DFT results

crystal & symmetry & theory & bulk modulus B$_0$ [GPa] & measured \\
\hline
Cu8HgMn7O16 & P-1 & r2SCAN+U & 121 & - \\
NaBaScSi2O7 & P21/m & r2SCAN+rVV10 & 101 & - \\
Ag2MgGeSe4 & I-4 & r2SCAN+rVV10 & 53 & - \\
monoclinic In$_{36}$RuTe$_{17}$Se$_{18}$ & Cm & r2SCAN+rVV10 & 27 & - \\
tetragonal HgSnAs$_2$ & P$\bar{4}$m2 & r2SCAN+rVV10 & 57 & - \\
calcite-type InBO$_3$ & R$\bar{3}$c & r²SCAN & 174 & bulk modulus = 158 GPa (synchrotron powder XRD in a diamond anvil cell at room temperature) \\
orthorhombic SrB$_4$Se$_7$ & Pmn2$_1$ & r²SCAN & 55 & - \\
tetragonal TaFe$_2$B$_2$ & I4/mmm & r2SCAN+rVV10 & 275 & - \\
triclinic Cs$_8$Hg$_7$RuH$_8$F$_{48}$ & P1 & r²SCAN & 16 & - \\
monoclinic Sr$_2$Al$_2$SiO$_7$ & P2$_1$ & r²SCAN & 106 & - \\
triclinic RhHf$_7$Zr$_8$O$_{32}$ & P1 & r²SCAN & 195 & - \\
triclinic MnV$_2$TeO$_7$ & P$\bar{1}$ & r²SCAN & 70 & - \\